Computed values

| Crystal | Symmetry | Functional | Volume per atom [Å³ per atom] | observed |
|---|---|---|---|---|
| Au3AsI | R-3m | r²SCAN+D4 | 28.6 | - |
| Na3InCl6 | P63/mcm | r²SCAN+rVV10 | 27.1 | - |
| Gd3Sc2Sn3 | P63/mcm | r2SCAN | 27.0 | - |
| SbPS4 | I41 | PBE | 32.3 | SbPS4 (P-1): volume 25.58 Å³/atom (293 K, diffraction) |
| ErBi2O4I | P4/mmm | PBE | 18.8 | volume 18.07 Å³/atom (diffraction) |
| MnFe4Al8 | I-42m | r2SCAN | 13.3 | - |
| NiGa2S4 | P-3m1 | r²SCAN+rVV10 | 19.4 | - |
| Cs5GdO4 | I-4 | PBE | 30.0 | - |
| AgScSn2S6 | C2/m | r2SCAN | 22.4 | - |
| CsTlPb | I-42m | r2SCAN | 43.0 | - |
| K3Fe2(PO4)3 | C2/c | r²SCAN+U | 14.2 | - |
| LiSbS2 | C2/m | r2SCAN | 22.5 | - |
| YAuH2 | Cmcm | r2SCAN | 13.3 | - |
| LuOBr | P4/nmm | HSE06+D3 | 18.8 | volume 19.73 Å³/atom (293 K, diffraction) |
| CsKPtP2 | Cmcm | r²SCANh | 28.5 | - |
| NaCa4Mg4In | P4/m | r2SCAN | 30.0 | - |